Calculated properties

When NbMoN2 (P-3m1) (-3% uniaxial strain along [0001]) is calculated with PBEsol, the volume is 10.0 Å^3/atom.

We ran revPBE on α-gallium oxide (R-3c) (at 3 GPa) and found that its volume is 10.3 Å^3/atom. When Ga2O3 (C2/m) at ambient pressure is measured, the volume is 10.44 Å³/atom (273 K, diffraction).

We ran optB88-vdW on mercury sulfide (P3_121) (at 1 GPa) and found that its volume is 21.6 Å^3/atom. Experimentally, HgS (P3221) at ambient pressure has a volume of 23.55 Å³/atom (diffraction).

We ran r²SCAN+rVV10 on ScPdSn (F-43m) and found that its volume is 21.4 Å^3/atom.

We ran PBEsol on Al3P2As (Cm) and found that its volume is 21.2 Å^3/atom.

We ran r2SCAN on Mg2TiGeO6 (R3) and found that its volume is 10.0 Å^3/atom.

We ran PBE+D3 on Bi2Te3 (R-3m) (+1.2% biaxial strain in the (0001) plane) and found that its volume is 34.8 Å^3/atom. Experimentally, unstrained Bi2Te3 (R-3m) has a volume of 33.87 Å³/atom (diffraction).

When 1T-HfSe2 (P-3m1) (at 2 GPa) is calculated with r²SCAN+D3(BJ), the volume is 23.9 Å^3/atom.

We ran r2SCAN on Ba2ZrHfO6 (P4/mmm) and found that its volume is 14.6 Å^3/atom.

When In3AlS4 (I-42m) is calculated with LDA, the volume is 22.5 Å^3/atom.

We ran rev-vdW-DF2 on B2 AlCo (Pm-3m) and found that its volume is 11.4 Å^3/atom.

When VW3 (Cmmm) is calculated with PET-MAD-S 1.6 (machine-learned potential), the volume is 15.4 Å^3/atom.

When Ti4CN3 (Pmmm) (+3% biaxial strain in the (001) plane) is calculated with MACE-MPA-0 (machine-learned potential), the volume is 10.1 Å^3/atom.

When Au2CuSn3 (P63/mmc) (-1.5% biaxial strain in the (0001) plane) is calculated with PBEsol, the volume is 20.7 Å^3/atom.

When manganese selenide (I-4m2) is calculated with PBE, the volume is 24.4 Å^3/atom. When MnSe (P63mc) is measured, the volume is 24.70 Å³/atom (diffraction).

We ran PBE+D3 on MgZnF4 (I4_1/amd) (at 7.5 GPa) and found that its volume is 9.9 Å^3/atom.

We ran PET-OMat-S (machine-learned potential) on Co2FeGa (Fm-3m) and found that its volume is 11.7 Å^3/atom. Experimentally, Co2FeGa (Fm-3m) has a volume of 11.80 Å³/atom (diffraction).

We ran PET-MAD-S 1.6+D3(BJ) (machine-learned potential) on 3R-gallium selenide and found that its volume is 24.4 Å^3/atom. When GaSe (P63/mmc) is measured, the volume is 24.24 Å³/atom (diffraction).

When C1b MnPtSb is calculated with vdW-DF-cx, the volume is 19.8 Å^3/atom. Experiment gives MnPtSb (F-43m) a volume of 19.81 Å³/atom (diffraction).

When InGaAl2Sb4 (Pmm2) (at 4 GPa) is calculated with PBE, the volume is 29.5 Å^3/atom.

We ran SevenNet-0 (machine-learned potential) on ScGaAl2As4 (I4/mmm) and found that its volume is 19.6 Å^3/atom.

When V3Mn (Cmmm) is calculated with PBE, the volume is 12.6 Å^3/atom.

When Sn2SiGeSe8 (P-1) (at 2 GPa) is calculated with PET-OMAD-S (machine-learned potential), the volume is 23.3 Å^3/atom.

We ran r2SCAN on Ag3IBr2 (P-3m1) and found that its volume is 25.7 Å^3/atom.